First-principles data

Compound	Space group	Case	experiment	Functional	Remark	Result
In2TeSe	R3m	sheet, 2 layers	-	r2SCAN+D3(BJ)	-	hole eff. mass (directional harmonic avg.) 2.252 m0
MgZnCl4	Pc, no. 7	-	-	DFT-r2SCAN	doubtful	hole eff. mass (directional harmonic avg.) 1.661 m0
Ni3Cl5Br	Cm	-	-	vdW-DF2	doubtful	hole eff. mass (directional harmonic avg.) 1.242 m0
Al4P2AsSb	Pm, no. 6	-	-	DFT-r2SCAN	-	hole eff. mass (directional harmonic avg.) 0.266 m0; highest Γ-point phonon frequency of the simulation cell 422.7 cm^-1
Sn2PtSSe5	Cm	sheet, 1 layer	-	PBE+D3(BJ)	doubtful	hole eff. mass (directional harmonic avg.) 0.638 m0
BaLa2ZrO6	P2_1/c, no. 14	-	-	DFT-PBEsol	doubtful	hole eff. mass (directional harmonic avg.) 2.953 m0
MgZnBr4	P2/m, no. 10	-	-	PBE+D3(BJ)	doubtful	hole eff. mass (directional harmonic avg.) 1.135 m0
Sr4Sc2TaNbO12	I4/mmm, no. 139	-	-	optB86b-vdW	doubtful	hole eff. mass (directional harmonic avg.) 1.559 m0
ε-InSe	P-6m2	-	InSe (3-layer polytype, R3m): hole mass 0.73 m_e (in the basal plane, photoluminescence of acceptor levels)	r2SCAN+rVV10	-	hole eff. mass (directional harmonic avg.) 0.182 m0
Pb2Cd3HgSe2Te4	Cm	-	-	DFT-PBEsol	-	hole eff. mass (directional harmonic avg.) 0.465 m0; alloy formation enthalpy from the Cm parent compounds PbCd2SeTe2 and PbHg2SeTe2 -3.498 meV atom⁻¹
GeCSi2O8	C2, no. 5	-	-	DFT-PBEsol	-	hole eff. mass (directional harmonic avg.) 2.622 m0
MgCd4Se5	R3m, no. 160	-	-	PBE+D3(BJ)	-	hole eff. mass (directional harmonic avg.) 0.217 m0
GaAl3Sb3As	Pm, no. 6	-	-	DFT-PBEsol	-	hole eff. mass (directional harmonic avg.) 0.178 m0; Hill shear modulus 30.65 GPa; Hill-averaged Young's modulus 77.95 GPa; highest Γ-point phonon frequency of the simulation cell 332.0 cm^-1; alloy formation enthalpy from the Pm parent compounds GaAl3Sb4 and GaAl3As4 19.59 meV atom⁻¹; Poisson's ratio (Hill) 0.272
In2SeS	P-3m1, no. 164	isolated sheet, 1L	-	PBE+D3(BJ)	-	hole eff. mass (directional harmonic avg.) 3.763 m0
Be6Te5Se	Cm, no. 8	-	-	DFT-PBE	-	hole eff. mass (directional harmonic avg.) 0.299 m0; alloy formation enthalpy from the F-43m parent compounds BeSe and BeTe 15.29 meV atom⁻¹
Cs4CdPb3Br12	Im-3m, no. 229	-	-	DFT-r2SCAN	doubtful	hole eff. mass (directional harmonic avg.) 0.306 m0
Bi2Sb4Se3Te6	C2/m, no. 12	isolated sheet, 1L	-	PBE+D3(BJ)	-	hole eff. mass (directional harmonic avg.) 0.468 m0
InSbSe3	R3m, no. 160	isolated sheet, 1L	-	DFT (LDA)	-	hole eff. mass (directional harmonic avg.) 0.335 m0
Cs2KScH6	Fm-3m, no. 225	-	-	revTPSS	-	hole eff. mass (directional harmonic avg.) 1.242 m0
BiSbS2I2	Pmn2_1, no. 31	isolated sheet, 2 ML	-	PBE+D4	-	hole eff. mass (directional harmonic avg.) 0.970 m0
NaLiTaNbO6	R3, no. 146	-	-	DFT (LDA)	doubtful	hole eff. mass (directional harmonic avg.) 2.190 m0
Cu3In2AlO6	C2/m, no. 12	-	-	DFT-PBEsol	doubtful	hole eff. mass (directional harmonic avg.) 2.650 m0
SnPtS4	C2/m, no. 12	isolated sheet, 1L	-	PBE+D3(BJ)	-	hole eff. mass (directional harmonic avg.) 0.476 m0
cesium magnesium bromide	R-3m, no. 166	-	-	DFT-PBEsol	-	hole eff. mass (directional harmonic avg.) 1.159 m0